First-principles data

PBEsol predicts that Ga substituting for Ni (site 5 of 5) in MnFe2Pt2Ni5 (space group P4mm) (20% Ga) has a unit-cell edge length a of 2.645 angstrom, a cell length c of 17.32 angstrom, a mean dopant-site bond length (CN = 12) of 2.630 angstrom and a relative change in volume per atom of 1.963 %. HSE06 predicts that a C substitutional on O (site 3 of 4) in monoclinic monocalcium aluminate (CaAl2O4) (space group No. 11) (6.25% C) has a unit-cell edge length a of 5.651 angstrom, a unit-cell edge length b of 3.766 angstrom, a cell length c of 7.088 angstrom, a mean dopant-site bond length (CN = 2) of 2.012 angstrom and a relative change in volume per atom of 2.336 %. r2SCAN gives a Ni substitutional on Si in Heusler Co2FeSi (1 in 8) a unit-cell edge length a of 5.585 angstrom, a mean dopant-site bond length (CN = 8) of 2.462 angstrom and a relative change in volume per atom of -0.752 %. r²SCAN+D3(BJ) predicts that orthorhombic vanadium(III) oxychloride (VOCl) (space group No. 59) has a unit-cell edge length a of 3.321 angstrom, a unit-cell edge length b of 3.750 angstrom, a cell length c of 7.855 angstrom, a mass density of 3.477 g/cc, a ⟨d_NN⟩ of 2.097 angstrom and an average spacing between neighboring layers of 7.855 angstrom. In experiments on VOCl (Pmmn), a = 3.3, b = 3.78, c = 7.91 Å (diffraction, on the paper's own axes) and the density is 3.44 g/cm³ (FeOCl type, 298 K, pycnometer). PBEsol gives orthorhombic NiSbO2 (space group No. 20) a unit-cell edge length a of 5.152 angstrom, a unit-cell edge length b of 8.438 angstrom, a cell length c of 4.896 angstrom, a mass density of 6.630 g/cc, a ⟨d_NN⟩ of 2.009 angstrom and a shortest interatomic contact of 1.992 angstrom. r2SCAN predicts that an In substitutional on Al in B8 aluminum phosphide (1 in 18) has a unit-cell edge length a of 3.610 angstrom, a cell length c of 5.760 angstrom, a mean dopant-site bond length (CN = 6) of 2.634 angstrom and a relative change in volume per atom of 2.000 %. HSE06 predicts that an Al substitutional on B in monoclinic Li3ScB2O6 (space group No. 14) (1 in 8) has a unit-cell edge length a of 4.818 angstrom, a unit-cell edge length b of 5.917 angstrom, a cell length c of 9.470 angstrom, a mean dopant-site bond length (CN = 3) of 1.713 angstrom and a relative change in volume per atom of 1.967 %. PBEsol predicts that a Ti substitutional on Pu in tetragonal PuGa6 (space group No. 125) (1 in 4) (remark: not the ground state) has a unit-cell edge length a of 5.800 angstrom, a cell length c of 7.524 angstrom, a mean dopant-site bond length (CN = 12) of 3.058 angstrom and a relative change in volume per atom of -2.249 %. PBEsol gives trigonal NiCo2Pt (space group No. 156) a unit-cell edge length a of 2.593 angstrom, a cell length c of 8.179 angstrom, a mass density of 12.96 g/cc, a ⟨d_NN⟩ of 2.459 angstrom and an average distance from Pt to its 12 nearest neighbors of 2.623 angstrom. r2SCAN gives a Si substitutional on O (next to 1 Al and 2 W) in orthorhombic WAlO4 (space group No. 65) (12.5% Si) a unit-cell edge length a of 6.330 angstrom, a unit-cell edge length b of 7.635 angstrom, a cell length c of 2.901 angstrom, a mean dopant-site bond length (CN = 3) of 2.380 angstrom and a relative change in volume per atom of 18.06 %. HSE06 gives a P substitutional on O in rhombohedral K2H6PbO6 (space group No. 148) (1 in 24) a unit-cell edge length a of 6.859 angstrom, a cell length c of 12.85 angstrom, a mean separation between the doped site and its nearest neighbour (NN) of 1.429 angstrom and a relative change in volume per atom of 5.124 %. r2SCAN gives rhombohedral Ag3Cu4 (space group No. 146) a unit-cell edge length a of 7.158 angstrom and a cell length c of 6.648 angstrom. r2SCAN gives a Fe substitutional on Cu (next to 1 Au, 1 Cu and 6 Sn) in rhombohedral AuCuSn2 (space group No. 148) (1 in 6) a unit-cell edge length a of 7.364 angstrom, a cell length c of 15.95 angstrom, a mean dopant-site bond length (CN = 8) of 2.697 angstrom and a relative change in volume per atom of 0.020 %. r2SCAN predicts that Al substituting for As (next to 6 Os and 3 Zr) in ZrOsAs (space group P31m) (1 in 9) has a unit-cell edge length a of 6.585 angstrom, a cell length c of 3.970 angstrom, a mean dopant-site bond length (CN = 9) of 2.631 angstrom and a relative change in volume per atom of 0.160 %. PBEsol gives a slab cut parallel to the (001) plane of Cu3Sn (about 10 Å thick) a unit-cell edge length a of 4.256 angstrom, a unit-cell edge length b of 5.437 angstrom, a ⟨d_NN⟩ of 2.562 angstrom and a thickness t measured between outermost atomic centres of 8.104 angstrom. HSE06 gives CdCoC2O6 (space group R-3) a unit-cell edge length a of 4.798 angstrom and a cell length c of 15.74 angstrom. HSE06 gives a S substitutional on O (site 1 of 2) in orthorhombic LuH2O2Cl (space group No. 62) (1 in 16) a unit-cell edge length a of 12.96 angstrom, a unit-cell edge length b of 3.531 angstrom, a cell length c of 6.385 angstrom, a mean separation between the doped site and its nearest neighbour (NN) of 1.346 angstrom and a relative change in volume per atom of 4.146 %. r2SCAN predicts that trigonal potassium hexahydridosilicate has a unit-cell edge length a of 5.336 angstrom and a cell length c of 4.472 angstrom. r2SCAN gives a Fe substitutional on Ni in tetragonal Ni4Cu5 (space group No. 139) (1 in 12) a unit-cell edge length a of 7.496 angstrom, a cell length c of 3.539 angstrom, a mean dopant-site bond length (CN = 12) of 2.497 angstrom and a relative change in volume per atom of 0.545 %. r2SCAN gives trigonal CuPd6AuSn4 (space group No. 164) a unit-cell edge length a of 4.547 angstrom, a cell length c of 11.31 angstrom, a mass density of 11.27 g/cc, a ⟨d_NN⟩ of 2.686 angstrom and a shortest interatomic contact of 2.647 angstrom. r2SCAN gives Cr2TiO4 (space group C2/c) a unit-cell edge length a of 8.088 angstrom, a unit-cell edge length b of 8.039 angstrom and a cell length c of 6.720 angstrom. HSE06 predicts that a Te substitutional on Ge in monoclinic indium germanate (1 in 6) has a unit-cell edge length a of 6.645 angstrom, a unit-cell edge length b of 8.970 angstrom, a cell length c of 4.963 angstrom, a mean dopant-site bond length (CN = 4) of 1.955 angstrom and a relative change in volume per atom of 0.267 %. r²SCAN+D3(BJ) gives trigonal Bi4As2S3 (space group No. 164) a unit-cell edge length a of 4.104 angstrom and a cell length c of 16.23 angstrom. r2SCAN gives a vanadium substitutional on Zr in tetragonal zirconium germanate (ZrGeO4) (space group No. 88) (1 in 8) a unit-cell edge length a of 4.853 angstrom, a cell length c of 10.50 angstrom, a mean dopant-site bond length (CN = 8) of 2.118 angstrom and a relative change in volume per atom of -1.641 %.